CGa$_3$N$_3$Si in #6; HSE06+BSE; refractive index at 589 nm including excitonic effects 2.509
Al4PAsSb2 in R3m, +1.2% shear strain between [1-100] and [11-20]; optB86b-vdW; strain energy E$_s$ 0.426 meV per atom; shear component of the stress tensor 0.442 GPa
Ru$_3$W$_4$ in #160; r2SCAN meta-GGA; density 16.22 g cm⁻³; mean nearest-neighbor separation 2.575 angstrom; a-axis length 4.405 angstrom; lattice parameter c 18.98 angstrom; average distance from the Ru site to its 8 nearest neighbors 2.741 angstrom
AgGa$_2$LiS$_4$ in #82, in the LiAgGa$_2$Se$_4$ lattice; DFT (PBEsol) (remark: without LO-TO splitting); highest-frequency Γ mode without LO–TO splitting 300 cm-1
C$_2$SiV$_3$ in #194, in the Ti$_3$C$_2$Si lattice; vdW-DF2; average DOS within approximately ±0.4 eV of the Fermi level 0.966 states/eV per atom
AlB$_2$N$_3$ in #156; mBJ; calculated smallest direct gap 5.698 eV
HfOs$_4$Pt in #216; LAK; average DOS within approximately ±0.2 eV of the Fermi level 1.433 states/eV per atom
tetragonal O$_3$PbTi, +1% [100] uniaxial strain; PET-OMAD-S (machine-learned potential); volume per atom 13 Å^3/atom [experiment: unstrained O3PbTi (P4mm): volume 12.68 Å³/atom (298 K, diffraction)]